Calculated properties

At the GGA-PBEsol level, Ba3HfSnPbO9 in P3m1 shows a lowest zone-centre optic mode frequency (negative when imaginary) of 22.33 cm-1, a mean high-frequency relative permittivity of 5.152, an isotropically averaged refractive index n(λ → ∞) of 2.270 and a birefringence (n_e − n_o) of -0.009.
According to r²SCAN, rhombohedral PbZrCaSrO₆ in R3, No. 146 has a lowest zone-centre optic mode frequency (negative when imaginary) of 103.9 cm-1, a mean high-frequency relative permittivity of 4.544, an isotropically averaged refractive index n(λ → ∞) of 2.132 and a birefringence (n_e − n_o) of -0.042.
At the r²SCAN level, hexagonal intermetallic TiAg₃ in P6₃/mmc, No. 194 (remark: doubtful) shows a lowest zone-centre optic mode frequency (negative when imaginary) of -161.2 cm-1.
According to GGA-PBEsol, monoclinic TaAg₃S₂Te₂ in C2, No. 5 has a lowest zone-centre optic mode frequency (negative when imaginary) of 21.47 cm-1.
When unstrained SnS (Pnma) is measured, the thermal conductivity is 1.918 W/(m K) (polycrystal, 99% dense, 323 K, total conductivity from thermal diffusivity). At the GGA-PBEsol level, alpha-SnS in Pnma (-1.2% biaxial strain in the (010) plane) (remark: doubtful: it relaxed to a cell whose proportions differ from the given one's by over 8%) shows a lowest zone-centre optic mode frequency (negative when imaginary) of 39.66 cm-1, a mean phonon thermal conductivity κ_ph at a temperature of 300 K of 2.226 W/(m K) and an orientation-averaged phonon thermal conductivity at 300 K for isotopically pure material of 2.264 W/(m K).
At the GGA-PBEsol level, MgVGe in P4/nmm (at 4 GPa) shows a lowest zone-centre optic mode frequency (negative when imaginary) of 132.0 cm-1.
According to PET-OMAD-S (machine-learned potential), hexagonal NaZnP (sodium zinc phosphide) in P-6m2, No. 187 has a lowest zone-centre optic mode frequency (negative when imaginary) of 119.5 cm-1, a mean phonon thermal conductivity κ_ph at a temperature of 300 K of 3.142 W/(m K), an in-plane (⊥ c) lattice thermal conductivity at 300 K of 3.965 W/(m K), a lattice contribution to the c-axis thermal conductivity at 300 K of 1.497 W/(m K) and an orientation-averaged phonon thermal conductivity at 300 K for isotopically pure material of 3.182 W/(m K).
According to r²SCAN, monoclinic InAlSe₃ (indium aluminum selenide) in Cc, No. 9 has a lowest zone-centre optic mode frequency (negative when imaginary) of 47.88 cm-1.
According to HSEsol, trigonal indium(I) selenide (In₂Se) in P-3m1, No. 164 (-0.5% equibiaxial strain in (11-20)) has a lowest zone-centre optic mode frequency (negative when imaginary) of 86.00 cm-1.
At the GGA-PBEsol level, monoclinic Sc₂B₂O₄SeS in Cm, No. 8 shows a lowest zone-centre optic mode frequency (negative when imaginary) of 76.23 cm-1, a mean high-frequency relative permittivity of 5.161 and an isotropically averaged refractive index n(λ → ∞) of 2.272.
At the GGA-PBEsol level, orthorhombic Ba₂GeS₄ in Ama2, No. 40 shows a lowest zone-centre optic mode frequency (negative when imaginary) of 37.79 cm-1, a mean high-frequency relative permittivity of 5.206 and an isotropically averaged refractive index n(λ → ∞) of 2.282.
According to r²SCAN, hexagonal TiCoGe (titanium cobalt germanide) in P-62m, No. 189 (-2.4% axial strain in the [11-20] direction) has a lowest zone-centre optic mode frequency (negative when imaginary) of 30.13 cm-1.
At the MACE-MPA-0 (machine-learned potential) level, PdFeOTe in P4/nmm (-0.5% uniaxial strain along [110]) (remark: doubtful: this method may have relaxed the cell to another structure than the given one) shows a lowest zone-centre optic mode frequency (negative when imaginary) of 37.10 cm-1.
According to GGA-PBEsol, tetragonal intermetallic HfPdAl₂ in P4/mmm, No. 123 has a lowest zone-centre optic mode frequency (negative when imaginary) of 113.6 cm-1, a basal-plane resistivity due to electron-phonon scattering at 300 K of 12.73 μΩ·cm, a phonon resistivity ρ_ph parallel to c at T = 300 K of 14.67 μΩ·cm, an electron-phonon coupling strength λ of 0.317 and an electronic mean free path at T = 300 K of 9.543 nm.
According to GGA-PBEsol, tetragonal Os₆AlSi (osmium aluminum silicide) in P4/mmm, No. 123 has a lowest zone-centre optic mode frequency (negative when imaginary) of -74.24 cm-1.
According to GGA-PBEsol, CaScCuTe3 in P21/m has a lowest zone-centre optic mode frequency (negative when imaginary) of 37.40 cm-1.